First-principles data

When orthorhombic ZrSi2CGe2 (Imm2) (+3% biaxial strain in the (100) plane, other dimensions held) is calculated with DFT-PBEsol (remark: without LO-TO splitting), the ω_max(Γ) is 795 1/cm.
When ZnPdAu6 (I4/mmm) (on the lattice of CdPdAu6) is calculated with DFT-HSE06 (remark: without LO-TO splitting), the ω_max(Γ) is 155 1/cm.
When rhombohedral Al3CuTi2 (R-3m) (+2.25% biaxial strain in the (11-20) plane) is calculated with DFT-HSE06 (remark: without LO-TO splitting), the ω_max(Γ) is 512 1/cm.
When tetragonal InWV2 (P4/mmm) is calculated with HISS (remark: doubtful: a missing or small moment may come from starting with too little spin, or none; without LO-TO splitting), the ω_max(Γ) is 294 1/cm.
We ran DFT-PBEsol on tetragonal InIr2Hf (P4/mmm) (remark: without LO-TO splitting) and found that its ω_max(Γ) is 196 1/cm.
We ran DFT (LDA) on tetragonal CdAs2 (I4122) (+1.6% uniaxial strain along [001], other dimensions held) (remark: without LO-TO splitting) and found that its ω_max(Γ) is 254 1/cm.
We ran DFT-PBEsol on trigonal SiGe (P3m1) (remark: without LO-TO splitting) and found that its ω_max(Γ) is 478 1/cm. In the lab, Si0.5Ge0.5 (diamond-type random alloy, Fd-3m) shows a highest zone-centre phonon of 490 cm⁻¹ (film, 300 K, Raman scattering).
We ran DFT-r2SCAN on tetragonal Li2AgPS4 (I-42m) (+4.5% shear strain between [100] and [001]) (remark: without LO-TO splitting) and found that its ω_max(Γ) is 528 1/cm.
We ran DFT-HSE06 on monoclinic Ag2Tl2Rb3CsTe4 (Pm) (remark: without LO-TO splitting) and found that its ω_max(Γ) is 135 1/cm.
We ran DFT-HSE06 on tetragonal SnCuAu2Sr (I-4m2) (remark: without LO-TO splitting) and found that its ω_max(Γ) is 142 1/cm.
When monoclinic Ga2In2S5Se (C2) (-4.5% uniaxial strain along [100], other dimensions held) is calculated with MACE-MPA-0 (machine-learned potential) (remark: without LO-TO splitting), the ω_max(Γ) is 349 1/cm.
When α-PbO2-type GeO2 (Pbcn) (-1.5% biaxial strain in the (001) plane) is calculated with DFT-r2SCAN (remark: without LO-TO splitting), the ω_max(Γ) is 851 1/cm. As measured, unstrained GeO2 (rutile, P42/mnm) has a highest zone-centre phonon of 870 cm⁻¹ (B2g Raman).
We ran DFT-r2SCAN on cubic Sc4PSe3 (Pm-3m) (-1% biaxial strain in the (111) plane) (remark: without LO-TO splitting) and found that its ω_max(Γ) is 291 1/cm.
When monoclinic CdLi2I4 (C2/m) is calculated with DFT-PBEsol (remark: without LO-TO splitting), the ω_max(Γ) is 314 1/cm.
We ran DFT-HSE06 on Mn3Ge (P63/mmc) (remark: doubtful; without LO-TO splitting) and found that its ω_max(Γ) is 234 1/cm.
When tetragonal Al3Ru2 (I4/mmm) (+2% uniaxial strain along [100]) is calculated with DFT-r2SCAN (remark: without LO-TO splitting), the ω_max(Γ) is 419 1/cm.
When Ti2GaN (R-3m) (+2.25% shear strain between [1-100] and [0001]) is calculated with DFT-PBEsol (remark: without LO-TO splitting), the ω_max(Γ) is 619 1/cm.
We ran DFT-PBEsol on rhombohedral Al5N2As3 (R3m) (remark: without LO-TO splitting) and found that its ω_max(Γ) is 668 1/cm.
When orthorhombic Cu2PtNiSr4P4 (Imm2) (+2% biaxial strain in the (001) plane) is calculated with DFT-PBEsol (remark: without LO-TO splitting), the ω_max(Γ) is 332 1/cm.
When stannite-type ZnCu2GeS4 (-1.5% biaxial strain in the (001) plane) is calculated with DFT-PBEsol (remark: without LO-TO splitting), the ω_max(Γ) is 376 1/cm.
When AgGa3As2Se2 (P-4m2) (+2.4% biaxial strain in the (110) plane) is calculated with DFT-HSE06 (remark: without LO-TO splitting), the ω_max(Γ) is 277 1/cm.
We ran GAM on Ta3Mg (P4/mmm) (on the lattice of Ta3In) (remark: without LO-TO splitting) and found that its ω_max(Γ) is 310 1/cm.
When chalcopyrite InCuTe2 (+3.6% shear strain between [110] and [001]) is calculated with DFT-r2SCAN (remark: without LO-TO splitting), the ω_max(Γ) is 171 1/cm.
We ran SevenNet-l3i5 (machine-learned potential) on trigonal TlAgGeBr6 (P312) (remark: without LO-TO splitting) and found that its ω_max(Γ) is 199 1/cm.
When tetragonal Cu2BaBP (I4mm) is calculated with DFT-PBEsol (remark: without LO-TO splitting), the ω_max(Γ) is 458 1/cm.
We ran DFT-r2SCAN on ZrNbV4 (F-43m) (+1% uniaxial strain along [111]) (remark: without LO-TO splitting) and found that its ω_max(Γ) is 286 1/cm.
We ran rev-vdW-DF2 on orthorhombic KRb2CsH4 (Cmmm) (remark: without LO-TO splitting) and found that its ω_max(Γ) is 735 1/cm.
When tetragonal HfNb3CN3 (P4mm) is calculated with DFT-PBEsol (remark: without LO-TO splitting), the ω_max(Γ) is 627 1/cm.
We ran DFT-PBEsol on KLiZnSe2 (I-4m2) (remark: without LO-TO splitting) and found that its ω_max(Γ) is 383 1/cm.
We ran PET-OMat-S (machine-learned potential) on cubic AlZnCuPd (F-43m) (remark: without LO-TO splitting) and found that its ω_max(Γ) is 252 1/cm.
When cubic TiSe2 (Fd-3m) (on the lattice of TiS2) is calculated with DFT-r2SCAN (remark: without LO-TO splitting), the ω_max(Γ) is 348 1/cm.
We ran DFT-r2SCAN on orthorhombic Zn4CaSe4Te (Imm2) (remark: without LO-TO splitting) and found that its ω_max(Γ) is 278 1/cm.